Crystal, Space group, System, expt., Theory, Remark, Maximum local spin moment [μB]
orthorhombic TiFeCsF6, #74, -, -, r2SCAN, -, 3.710
rhombohedral Fe2CaB2O7, #167, -, -, PBE+U, -, 4.210
monoclinic NbV2TiO8, #6, +2% (010) biaxial strain, -, HSE06, -, 1.667
rhombohedral CoFeLi2O4, #166, -, -, HSE06, "doubtful: the cells may be in different spin or electronic states, so their differences needn't come from the stated change", 0.915
rhombohedral Sc2BiTiO6, #155, -, -, AM05, -, 0.005
monoclinic ZnCoO2, #8, "-2.25% (001) biaxial strain, out-of-plane dimension fixed", -, PBE+U, -, 2.495
monoclinic NbYMn2O6, #9, -, -, TPSS, -, 4.442
orthorhombic FeCdBO4, #62, -, -, r2SCAN, -, 4.100
rhombohedral Fe2BiLaO6, #146, +2% (0001) biaxial strain, -, LDA, -, 3.880
CuFePt2F12, P-1, -, -, PBE, -, 3.711
Li3V6O13, C2/m, -, -, r2SCAN, -, 1.480
yavapaiite-type MoBaP2O8, -, +0.8% (001) biaxial strain, "MoBaP2O8 (C2/m): ordered moment 1.42 μB (for Mo, with a calculated covalent form factor, at 1.5 K, by neutron diffraction, on a powder)", r2SCAN+rVV10, "doubtful: differences from other cells or methods may come from unequal k-meshes, smearings or other settings", 1.772
monoclinic Cr4Y2Ba6O15, #5, -, -, r2SCAN, -, 2.780
trigonal NbZr4CrN6, #164, -, -, HSEsol, -, 2.510
BaFe2HfO6, R3, -, -, PBEsol, -, 3.548
trigonal NbHf4CrN6, #164, +1.2% [0001] uniaxial strain, -, HSEsol, -, 2.418